Simulation summary

hexagonal ReSSe [P-6m2, no. 187] | r²SCAN+rVV10 | electronic density of states near the Fermi level (within about 0.2 eV) 0.825 states/eV per atom
orthorhombic TiO2 [Pnma, no. 62], +2.25% shear deformation between [100] and [010] | DFT-r2SCAN (remark: without LO-TO splitting) | ω_max(Γ) 1017 cm^-1; vs measured: unstrained TiO2 (rutile, P42/mnm): highest zone-centre phonon 826 cm⁻¹ (single crystal, B2g mode)
monoclinic Co2Ni2GeSi3 [Pm, no. 6] | SevenNet-0 (machine-learned potential) | formation energy per atom -0.48 eV per atom
monoclinic MnPtS4 [P2/m, no. 10] | DFT (LDA) | formation energy per atom -0.63 eV per atom
tetragonal Pt8In2Te [P4/mmm, no. 123], -4.5% isotropic strain within the (001) plane | MACE-MPA-0 (machine-learned potential) | V/N 17.0 Å^3/atom
rhombohedral CaSnSe2 [R-3m, no. 166], +0.75% isotropic strain within the (11-20) plane | SevenNet-l3i5 (machine-learned potential) | V/N 28.2 Å^3/atom
ZrSn2S6 [C2/m], -2.25% biaxial strain in the (001) plane, other dimensions held | DFT-PBEsol | hole eff. mass (directional harmonic avg.) 0.625 m0
tetragonal Pb2HfTiO6 [P4mm, no. 99], (100) biaxial strain, ε_∥ = +1.5%, ε_⊥ = 0 | r²SCANh | calculated min. direct gap 4.056 eV
Mn4N [Pm-3m] | PBE+D2 (remark: doubtful) | V/N 10.2 Å^3/atom; vs measured: volume 11.57 Å³/atom (diffraction)
GaAlNAs [P3m1] | DFT-PBEsol | electronic density of states near the Fermi level (within about 0.2 eV) 0.144 states/eV per atom | avg. Fermi velocity v_F 4.382 10⁵ m/s
rhombohedral CSi9 [R3m, no. 160] | DFT-PBE | crystal density 2.381 g/cc | average distance from each atom to its closest neighbor 2.227 Å | lattice constant a 3.730 Å | unit-cell edge length c 45.99 Å | average C-site bond length (4 nearest neighbors) 2.148 Å
hexagonal SiO2 [P6422, no. 181] | DFT-r2SCAN | lattice constant a 5.062 Å | unit-cell edge length c 5.544 Å | crystal density 2.433 g/cc | average distance from each atom to its closest neighbor 1.609 Å | minimum nearest-neighbour distance for Si 1.609 Å; vs measured: a = 5.01, c = 5.47 Å (β-quartz), density 2.53 g/cm³ (β-quartz)
orthorhombic GaB5N4P2 [Amm2, no. 38] | DFT (LDA) (remark: doubtful) | hole eff. mass (directional harmonic avg.) 0.409 m0
MgTiO3 [Cm] | DFT-r2SCAN (remark: doubtful) | effective mass of electrons 3.38 m0
rhombohedral PtCu [R-3m, no. 166], with the lattice vectors of PtAg | DFT-PBEsol (remark: doubtful) | electronic density of states near the Fermi level (within about 0.2 eV) 0.478 states/eV per atom
trigonal ZrSn3S4Se4 [P3m1, no. 156] | PET-MAD-S 1.6+D3(BJ) (machine-learned potential) | V/N 24.4 Å^3/atom
monoclinic PdNi3Si4 [Pm, no. 6], +1% isotropic strain within the (001) plane | DFT-PBE | electronic density of states near the Fermi level (within about 0.2 eV) 0.270 states/eV per atom
rhombohedral LaYAl2O6 [R32, no. 155] | HSE06@PBE | calculated min. direct gap 6.717 eV
orthorhombic HfTi3O8 [Pmm2, no. 25] | vdW-DF-cx (remark: doubtful: it includes the strain energy of another functional's geometry) | formation energy per atom -3.33 eV per atom
rhombohedral LiMn4O8 [R-3m, no. 166], under uniaxial strain of +1% in the [0001] direction | DFT-PBEsol (remark: doubtful) | electronic density of states near the Fermi level (within about 0.4 eV) 0.311 states/eV per atom | spin polarisation of the electronic states near the Fermi level -98.77 %
La2FeScO6 [P4/mmm] | DFT-PBE (remark: doubtful: it includes the strain energy of another functional's geometry) | formation energy per atom -2.83 eV per atom
Cd4Se3Te [Cm], +3.38% shear strain between [010] and [100] | vdW-DF-cx | calculated min. direct gap 0.245 eV
cubic CsCdCl3 [Pm-3m], -1.5% biaxial strain in the (001) plane | DFT-PBE | V/N 29.6 Å^3/atom; vs measured: unstrained CsCdCl3 (Pm-3m): volume 28.12 Å³/atom (diffraction)
CuAu-I ordered InGaAs2 [P-4m2, no. 115], at a pressure of 3 GPa | DFT (LDA) | wavenumber of the lowest-lying optical phonon at the Brillouin zone centre (negative if imaginary) 44.53 cm^-1
Ta2NbSe2Te4 [Cm], +1.5% uniaxial strain along [001] | PBE+D3(BJ) | V/N 23.7 Å^3/atom
trigonal Au5Ag6Sn3 [P3m1, no. 156] | DFT-PBEsol | crystal density 12.69 g/cc | average distance from each atom to its closest neighbor 2.890 Å | lattice constant a 3.009 Å | unit-cell edge length c 33.17 Å | average Sn-site bond length (12 nearest neighbors) 3.035 Å
monoclinic Sc2InN3 [C2/m, no. 12], +1.5% shear deformation between [010] and [100] | DFT-PBEsol | strain energy 1.170 meV atom⁻¹ | τ 2.138 GPa
orthorhombic Au3PS4 [Pmn21, no. 31] | DFT-HSE06 | calculated energy gap 1.88 eV
rhombohedral SnGeSTe [R3m, no. 160] | rSCAN (remark: doubtful: it includes the strain energy of another functional's geometry) | formation energy per atom -0.19 eV per atom
tetragonal PbTiO3 [P4mm, no. 99] | SevenNet-l3i5 (machine-learned potential) | V/N 14.1 Å^3/atom; vs measured: volume 12.66 Å³/atom (90 K, diffraction)
orthorhombic Li2SrNb2O7 [Cmcm, no. 63], +1.5% isotropic strain within the (001) plane | HSE06@PBE | calculated energy gap 3.68 eV
rhombohedral ZnGaPS [R3m, no. 160], -0.5% isotropic strain within the (0001) plane | DFT (LDA) | strain energy 0.624 meV atom⁻¹ | average in-plane stress (tensile positive) -0.962 GPa